DFT results

DFT-PBEsol gives BaBiAsO$_{6}$ in #149 an electron effective mass of 0.47 m_0.

rVV10 gives GeC$_{2}$N$_{2}$S$_{2}$ in #2 an electron effective mass of 1.14 m_0.

DFT (r2SCAN) predicts that BaSrH3I in C2/m (on the lattice of BaSrH3Br) (remark: without LO-TO splitting) has a highest optical phonon frequency at Γ of 1023 1/cm.

DFT (LDA) predicts that SiCl$_{3}$ in #148 (at 8 GPa) has a mean atomic volume of 19 Å3/atom.

HISS gives Fr2BaSrF6 in Fm-3m (+2% biaxial strain in the (111) plane) a lowest optical phonon frequency at Γ (imaginary shown as negative) of -64.81 1/cm.

hybrid DFT (HSE06) gives Ba2HfSe4 in I4/mmm a cell parameter a of 5.149 Å, a lattice parameter c of 16.35 Å, a ρ$_{calc}$ of 5.892 g/cm³ and a mean distance to the closest neighbouring atom of 2.778 Å.

In experiments on PbF2 (Fm-3m), the shear modulus is 22.7 GPa (β), the Young's modulus is 60.6 GPa (β), the C11 is 96.08 GPa (single crystal, single-crystal elastic measurement), the C12 is 47.2 GPa (fluorite, single crystal) and the C44 is 24.54 GPa (cubic, single crystal, 300 K). DFT-PBEsol predicts that PbF2 in Fm-3m has a Hill-averaged shear modulus G$_{H}$ of 24.15 GPa, a Young's modulus E in the Hill approximation of 65.60 GPa, an elastic constant C$_{11}$ of 113.1 GPa, an elastic constant C$_{12}$ of 59.37 GPa and an elastic constant C$_{44}$ of 22.48 GPa.

vdW-DF3-opt1 predicts that BiSbTe$_{5}$ in #8 has a formation energy from the elements of 0.0 eV/atom.

As measured, MgF2 (P42/mnm) has a band gap of 12.0 eV. r²SCANh predicts that rutile magnesium fluoride (started as Pnnm) has a calculated E$_{gap}$ of 9.2 eV.

DFT (LDA) gives BeGaB in #216 a density of states N(E) averaged over approximately E$_{F}$ ± 0.2 eV of 0.047 states/eV per atom.

Experiment gives unstrained Zr0.5Ti0.5O2 (alloy, Pbcn) a band gap of 3.65 eV (diffuse reflectance at room temperature). evGW0@PBEsol gives ordered Zr$_{0.5}$Ti$_{0.5}$O$_{2}$ in #5 (-3% biaxial strain in the (001) plane) a calculated E$_{gap}$ of 4.8 eV.

DFT (r2SCAN) gives Zr2PdNiZn2In2 in P-4m2 a density of states N(E) averaged over approximately E$_{F}$ ± 0.2 eV of 0.356 states/eV per atom.

DFT-PBEsol gives ordered Mg$_{0.5}$Cd$_{0.5}$Se$_{0.5}$S$_{0.5}$ in #1 a formation energy from the elements of -0.9 eV/atom.

hybrid DFT (HSE06) gives Ta$_{2}$ZrAsP$_{2}$ in #38 (remark: doubtful: it includes the strain energy of another functional's geometry) a formation energy from the elements of -1.0 eV/atom.

rVV10 gives VPb$_{2}$I$_{6}$ in #12 (on the lattice of VSn2I6) a lowest optical phonon frequency at Γ (imaginary shown as negative) of 12.17 1/cm.

DFT (r2SCAN) predicts that NaLa$_{2}$TaS$_{4}$O$_{2}$ in #1 has a mean atomic volume of 21 Å3/atom.